## tetragonal CdO [P4_2/mnm]
DFT (r2SCAN) results
elastic constant C33: 164.5 GPa
elastic constant C44: 15.08 GPa
Poisson's ratio (Hill average): 0.436

## trigonal GeSi4C [P3m1]
GFN1-xTB (tight binding) results
elastic constant C33: 203.8 GPa
elastic constant C44: 36.63 GPa
Poisson's ratio (Hill average): 0.404
Vickers hardness (empirical estimate): 2.659 GPa

## hexagonal RbLiS [P6_3/mmc]
DFT-PBE results
elastic constant C33: 43.19 GPa
elastic constant C44: 15.83 GPa
Poisson's ratio (Hill average): 0.215
longitudinal speed of sound in a polycrystal: 4.286 km/s
transverse speed of sound in a polycrystal: 2.581 km/s
elastic Debye temperature: 288.4 K

## SnSSe [P-3m1]
rev-vdW-DF2 results
elastic constant C33: 27.68 GPa
elastic constant C44: 9.95 GPa
Poisson's ratio (Hill average): 0.251

## rutile-type SiO2
DFT (LDA) results
elastic constant C33: 742.1 GPa
elastic constant C44: 251.9 GPa
Poisson's ratio (Hill average): 0.215
longitudinal speed of sound in a polycrystal: 11.86 km/s
transverse speed of sound in a polycrystal: 7.144 km/s
elastic Debye temperature: 1190 K
experiment: C33 776 GPa (stishovite (rutile structure), 298 K), C44 252 GPa (stishovite (rutile structure), 298 K), Poisson's ratio 0.204 (ultrasonic sound velocities), longitudinal speed of sound 11.9 km/s (stishovite), transverse speed of sound 6.898 km/s (stishovite, 298 K, ultrasonic pulse), Debye temperature 1217 K (stishovite, from elastic constants, from room-temperature mean sound velocity)

## tetragonal Al3P2As [I-4m2]
PBE+D3(BJ) results
elastic constant C33: 122.4 GPa
elastic constant C44: 58.23 GPa
Poisson's ratio (Hill average): 0.273
Vickers hardness (empirical estimate): 6.736 GPa
longitudinal speed of sound in a polycrystal: 7.070 km/s
transverse speed of sound in a polycrystal: 3.952 km/s

## hexagonal Na2Te [P6_3/mmc]
DFT-PBE results
elastic constant C33: 23.44 GPa
elastic constant C44: 10.36 GPa

## tetragonal LaSi2TaO8 [I-4m2]
DFT (r2SCAN) results
elastic constant C33: 469.7 GPa
elastic constant C44: 61.23 GPa

## A-type Y2O3
DFT-PBEsol results
elastic constant C33: 181.5 GPa
elastic constant C44: 87.21 GPa

## rhombohedral CsYF4 [R-3m]
DFT-PBEsol results
elastic constant C33: 93.79 GPa
elastic constant C44: 25.60 GPa
Poisson's ratio (Hill average): 0.300
longitudinal speed of sound in a polycrystal: 4.362 km/s
transverse speed of sound in a polycrystal: 2.331 km/s
elastic Debye temperature: 296.0 K

## tetragonal KYSn2O6 [P4/mmm]
DFT-PBEsol results
elastic constant C33: 322.7 GPa
elastic constant C44: 75.17 GPa

## trigonal Al5GaP6 [P31m]
DFT-PBE results
elastic constant C33: 169.5 GPa
elastic constant C44: 38.10 GPa
Poisson's ratio (Hill average): 0.262
Vickers hardness (empirical estimate): 6.973 GPa
longitudinal speed of sound in a polycrystal: 7.441 km/s
transverse speed of sound in a polycrystal: 4.225 km/s